Simulation summary

Calculations on trigonal BaCdO2 (P3121, #152) with PBEsol0 yield a lowest q = 0 optical phonon frequency ν_opt (minus sign if imaginary) of 24.93 cm⁻¹.
With HSE06 hybrid DFT, we obtain for Mg2Cd2Hg2TeS5 (C2) (+1.5% uniaxial strain along [010]) a lowest q = 0 optical phonon frequency ν_opt (minus sign if imaginary) of 23.94 cm⁻¹.
Calculations on MoCo (P4/mmm) (-2% biaxial strain in the (001) plane) with BEEF-vdW yield a volume per atom of 13 Å3/atom.
Calculations on tetragonal Ba2MgS2Br2 (I4/mmm, #139) ((100) biaxial strain, ε = -2%) with r2SCAN meta-GGA (remark: without LO-TO splitting) yield an ω_max(Γ) of 412 cm⁻¹.
With PET-MAD-S 1.6 (machine-learned potential), we obtain for hexagonal NiSn (P63/mmc, #194) (uniaxial [0001] strain of -1.5%) (remark: without LO-TO splitting) an ω_max(Γ) of 271 cm⁻¹.
With DFT (PBEsol), we obtain for trigonal NbGaN2 (P3m1, #156) (remark: doubtful) a formation energy from the elements of -0.5 eV/atom.
Calculations on tetragonal Ba2GeSiN4 (I-4, #82) with DFT (PBEsol) yield a C13 of 100.7 GPa, a C33 of 131.1 GPa, a C44 of 62.21 GPa, a polycrystalline Poisson's ratio ν (Hill average) of 0.322, a longitudinal sound velocity v_l (polycrystalline) of 5.691 km s⁻¹ and a v_t (polycrystal) of 2.919 km s⁻¹.
Calculations on ZnLa2VO6 (R-3) with PET-OMat-S (machine-learned potential) yield a volume per atom of 12 Å3/atom.
With r2SCAN meta-GGA, we obtain for CuBiS2 (Pnma) a volume per atom of 22 Å3/atom. When it is measured, the volume is 21.81 Å³/atom (diffraction).
With HSE06 hybrid DFT, we obtain for tetragonal Ca2NiAuN (P4/mmm, #123) (remark: doubtful: the average over energy may be far from the value at the Fermi level itself, and can even change the other way) an average DOS within approximately ±0.2 eV of the Fermi level of 0.385 states/eV per atom.
With DFT (PBEsol), we obtain for rhombohedral SrCaMg3Ga (R3m, #160) a volume per atom of 26 Å3/atom.
Calculations on tetragonal LaYAl2 (P4/mmm, #123) with DFT (PBEsol) yield a formation energy from the elements of -0.4 eV/atom.
With r2SCAN+SOC, we obtain for cubic BeHg3S4 (P-43m, #215) a formation energy from the elements of -0.5 eV/atom.
Calculations on AlB3P2As2 (Cmm2) (on the lattice of AlB3P2Sb2) with WC yield a theoretical direct band gap of 0.633 eV.
With MACE-MPA-0 (machine-learned potential), we obtain for tetragonal Mn2FeIn (P4/mmm, #123) (remark: doubtful: it relaxed to a cell whose proportions differ from the given one's by over 8%) a lowest q = 0 optical phonon frequency ν_opt (minus sign if imaginary) of 112.5 cm⁻¹.
With HSE06 hybrid DFT, we obtain for NbRuCo2 (P4/mmm) a formation energy from the elements of 0.2 eV/atom.
With DFT (PBEsol), we obtain for monoclinic Rb2Ga2SeTe3 (C2, #5) a static ε_r of 11.
With BLYP, we obtain for TaMoSi4C6 (P3m1) (remark: doubtful: it includes the strain energy of another functional's geometry) a formation energy from the elements of 0.0 eV/atom.
Calculations on trigonal Al2BP2As (P3m1, #156) (-1.5% biaxial strain parallel to (10-10), zero out-of-plane strain) with rMS-RPBEl yield a total energy per atom referenced to zero strain of 6.594 meV per atom and a mean biaxial stress (tension positive) of -3.850 GPa.
With HSE06 hybrid DFT, we obtain for SnSi7 (Amm2) (+2.25% uniaxial strain along [001], other dimensions held) a theoretical energy band gap of 0.7 eV.
With PET-MAD-S 1.6 (machine-learned potential), we obtain for monoclinic SrS3 (Pc, #7) a θ_D from the mean sound velocity of 234.4 K.
With DFT (PBEsol), we obtain for tetragonal MgZr2Cu (P4mm, #99) a C13 of 65.99 GPa, a C33 of 120.4 GPa, a C44 of 52.43 GPa, a Drude ħω_p (rms average over x, y and z) of 3.969 eV, an in-plane Drude plasma frequency of 4.042 eV and a free-carrier plasma energy in the c direction of 3.820 eV.
Calculations on rhombohedral Y2CBr2 (R-3m, #166) with r2SCAN+D3(BJ) yield a lattice parameter a of 3.749 Å, a lattice parameter c of 29.14 Å, a calculated density of 4.910 g cm⁻³ and a mean nearest-neighbor separation of 2.681 Å. In experiments on it, a = 3.755, c = 29.125 Å (3-layer polytype).
Calculations on orthorhombic MgHg2Se2Te (Imm2, #44) with r2SCAN+rVV10 yield a volume per atom of 30 Å3/atom.